Simulation summary

r2SCAN+rVV10 gives the (11-20) surface of SrCoAsO6 in P312 (7.3 Å film) a maximum atom-resolved spin moment of 1.174 Bohr magnetons.
HSE gives the (010) facet of M-GdNbO₄ (film thickness 11.0 Å) a maximum atom-resolved spin moment of 6.937 Bohr magnetons.
r²SCAN predicts that Ca3CePd4 in P4/mmm has a maximum atom-resolved spin moment of 0.660 Bohr magnetons.
GAM gives triclinic CuWO₄ (remark: not the ground state) a maximum atom-resolved spin moment of 0.572 Bohr magnetons. In the lab, CuWO4 (P-1) shows an ordered moment of 0.67 μB (for Cu).
HISS gives the (101̄0) facet of Co2 Fe2 Ni1 Pt1 in P3̄m1 (film thickness 14.0 Å) a maximum atom-resolved spin moment of 3.501 Bohr magnetons.
HISS predicts that a neutral O vacancy (next to 1 Al and 1 Fe) in Al1 Fe1 O6 Sr2 in P4/mmm (40-atom supercell) has a maximum atom-resolved spin moment of 3.361 Bohr magnetons.
r²SCAN gives a neutral Al vacancy (site 1 of 2) in Al1 B2 N3 in Pm (48-atom supercell) a maximum atom-resolved spin moment of 0.609 Bohr magnetons.
HSE predicts that Zr6VNiO2 in Amm2 has a maximum atom-resolved spin moment of 2.143 Bohr magnetons.
r²SCAN gives Re substituting for vanadium in zircon ScVO₄ (1 out of 8) (remark: doubtful: two programs disagree under PBEsol) a maximum atom-resolved spin moment of 0.830 Bohr magnetons.
r²SCAN predicts that the (11-20) surface of TlMnAsI6 in P312 (3.7 Å film) has a maximum atom-resolved spin moment of 4.390 Bohr magnetons.
GGA-PBEsol predicts that Ba4 Ga8 P1 Se15 in P2 (remark: doubtful: the moment doesn't fit the electron count, so bands are partly filled on this k-mesh) has a maximum atom-resolved spin moment of 0.323 Bohr magnetons.
WC predicts that Ag1 As1 Cu1 O4 in I4̄ (remark: doubtful: the moment doesn't fit the electron count, so bands are partly filled on this k-mesh) has a maximum atom-resolved spin moment of 0.540 Bohr magnetons.
TM gives tavorite VPO₄F a maximum atom-resolved spin moment of 0.970 Bohr magnetons.
HSE06+D3(BJ) gives a free-standing 2D crystal of Se10 Sn4 V1 in C2/m (2-layer) (remark: doubtful: the cells may differ in a second way, such as a distortion that only some of them made, so their differences needn't come from the stated change) a maximum atom-resolved spin moment of 1.435 Bohr magnetons.
r2SCAN+rVV10 gives the (10-10) surface of AuCoO2 in R-3m (8.3 Å film) a maximum atom-resolved spin moment of 2.279 Bohr magnetons.
r²SCAN predicts that the (100) facet of O6 Ta2 V1 in P4₂/mnm (film thickness 7.1 Å) (remark: not the ground state) has a maximum atom-resolved spin moment of 2.200 Bohr magnetons.
HSE predicts that Co4 Ir1 Nb1 in F4̄3m has a maximum atom-resolved spin moment of 2.159 Bohr magnetons.
r²SCAN predicts that Ba1 F6 V2 in P3̄1m (remark: not the ground state) has a maximum atom-resolved spin moment of 2.437 Bohr magnetons.
r2SCANh gives a neutral Si vacancy (site 1 of 2) in Sn3Si4Ge7 in R3 (28-atom cell) a maximum atom-resolved spin moment of 0.234 Bohr magnetons.
EV93 gives the (11-20) surface of LiRaFeF6 in P312 (8.0 Å film) a maximum atom-resolved spin moment of 4.193 Bohr magnetons.
rVV10 gives Ir substituting for Pb in alpha-PbO (1 out of 16) (remark: doubtful: differences from other cells or methods may come from unequal k-meshes, smearings or other settings) a maximum atom-resolved spin moment of 0.614 Bohr magnetons.
GGA-PBEsol gives inverse spinel NiMn₂O₄ in Imma a maximum atom-resolved spin moment of 3.811 Bohr magnetons.
r²SCAN predicts that the (112̄0) facet of Al1 La2 O6 Ru1 in R3̄ (film thickness 5.5 Å) has a maximum atom-resolved spin moment of 1.807 Bohr magnetons.
GGA-PBEsol predicts that a neutral N vacancy in C2 I3 N2 Rb1 in Pmmn (32-atom supercell) (remark: doubtful: differences from other cells or methods may come from unequal k-meshes, smearings or other settings) has a maximum atom-resolved spin moment of 0.586 Bohr magnetons.